Calculated properties

crystal, symmetry, system, theory, remark, mean atomic volume [Å³ per atom], expt.
hexagonal TaSi2, -, +2% [11-20] uniaxial strain, r2SCAN, -, 14.6, unstrained TaSi2 (P6422): volume 14.47 Å³/atom (diffraction)
RhTeCl, "C2/m, No. 12", -, SevenNet-l3i5+D3(BJ) (machine-learned potential), -, 22.5, -
MoMgN2, "R-3m, No. 166", -, SevenNet-0 (machine-learned potential), -, 9.9, "MoMgN2 (P63/mmc): volume 9.68 Å³/atom (298 K, diffraction)"
ordered AlGaS2.5Se0.5, "C2, No. 5", -, SCAN, -, 18.1, -
vacancy-ordered double perovskite Rb2SeBr6, "Fm-3m, No. 225", +2.4% [111] uniaxial strain, HSE06, -, 35.0, -
FeSeO4, "Cmcm, No. 63", -, HISS, not the ground state; doubtful: it relaxed to a cell whose proportions differ from the given one's by over 8%, 11.2, -
HfCu2P2, "P-3m1, No. 164", ε_biax = -1% in the (0001) plane, optB88-vdW, -, 15.3, -
TaY2P3O, "Immm, No. 71", -, PBEsol, -, 19.3, -
Cu2ZnGeTe3Se, P1, P1 order with 42% unlike pairs, r2SCAN, -, 25.8, -
Ti3La4O12, "R-3, No. 148", under an applied pressure of 12 GPa, HSE06, -, 11.5, Ti3La4O12 (R-3) at ambient pressure: volume 12.33 Å³/atom (diffraction)
PbRaLi2Se4, "I-42m, No. 121", -, HSE06, -, 28.7, -
GaIr3La2Si4, "P-4m2, No. 115", under an applied pressure of 1.5 GPa, PET-MAD-S 1.6 (machine-learned potential), -, 17.7, -